Calculated properties

GeSi2O6 [C222], [010] axis strained by +3%, remaining dimensions unchanged / PBE0@PBE / theoretical smallest direct gap: 7.168 eV
Na6AsBi [P-6m2] / SevenNet-0 (machine-learned potential) / elastic constant C44: 6.45 GPa / Poisson's ratio (Hill average): 0.346 / longitudinal speed of sound in a polycrystal: 2.868 km/s / transverse speed of sound in a polycrystal: 1.390 km/s / elastic Debye temperature: 151.6 K
antifluorite Be2C / GW (G0W0@PBEsol) / theoretical smallest direct gap: 5.303 eV
SnTe [Cmcm], -1% uniaxial strain along [100] / rev-vdW-DF2 / lattice constant a: 4.465 Å / lattice constant b: 12.39 Å / lattice constant c: 4.594 Å / density: 6.438 g/cm³ / mean distance to the nearest neighbour: 2.947 Å / shortest distance from Te to its first shell of neighbours: 2.947 Å [experimental value: unstrained SnTe (Fm-3m): density = 6.478 g/cm³]
Ag9InSnBi [Amm2] / DFT (PBE) (remark: doubtful: it includes the strain energy of another functional's geometry) / energy of formation: 0.0 eV per atom
AgAlNF [P3m1] / TPSS / density of states within about 0.2 eV of the Fermi level: 0.460 states/eV per atom / mean Fermi velocity: 3.194 10⁵ m/s
TiTa2NbO8 [Immm], P = 4 GPa / r2SCAN meta-GGA / longest distance from O to its first shell of neighbours: 2.054 Å / change in volume: -1.561 %
hcp Al, (0001) biaxial strain, ε = +1% / rVV10 / volume: 17 Å³ per atom [experimental value: unstrained Al (Fm-3m): volume = 16.60 Å³/atom (diffraction)]
hexagonal Pd2Ge [P-62m], +3% biaxial strain in the (0001) plane / DFT (PBEsol) / lattice constant a: 6.904 Å / lattice constant c: 3.215 Å / density: 10.71 g/cm³ / mean distance to the nearest neighbour: 2.552 Å / shortest distance from Ge to its first shell of neighbours: 2.506 Å / longest distance from Ge to its first shell of neighbours: 2.686 Å [experimental value: unstrained Pd2Ge (Fe2P type, P-62m): a = 6.712, c = 3.408 Å, density = 10.69 g/cm³ (X-ray density)]
Ga2PAs [Pmn21], +1% biaxial strain in the (001) plane / GFN1-xTB (tight binding) / energy relative to the unstrained cell: 1.242 meV/atom / mean in-plane stress, positive in tension: 0.861 GPa
Ba2FeNbO6 [P4/mmm], +2.4% uniaxial strain along [001] / r2SCAN meta-GGA (remark: not the ground state) / mean transverse strain: -0.530 %
TiTaSiGe [Pmm2] / RPBE (remark: doubtful: it includes the strain energy of another functional's geometry) / energy of formation: -0.3 eV per atom
Ga4Al2P5As [Cm], (001) biaxial strain, ε = +2% / DFT (PBE) / theoretical smallest direct gap: 1.227 eV
Fe3Pt2Ni3 [P4mm] / WC / net moment: 1.3 μB per atom
ordered MgS0.5Se0.5 [P3m1] / DFT (PBEsol) (remark: without LO-TO splitting) / top optical phonon: 331 cm⁻¹
GaScO3 [R3m] / SevenNet-0 (machine-learned potential) (remark: without LO-TO splitting) / top optical phonon: 682 cm⁻¹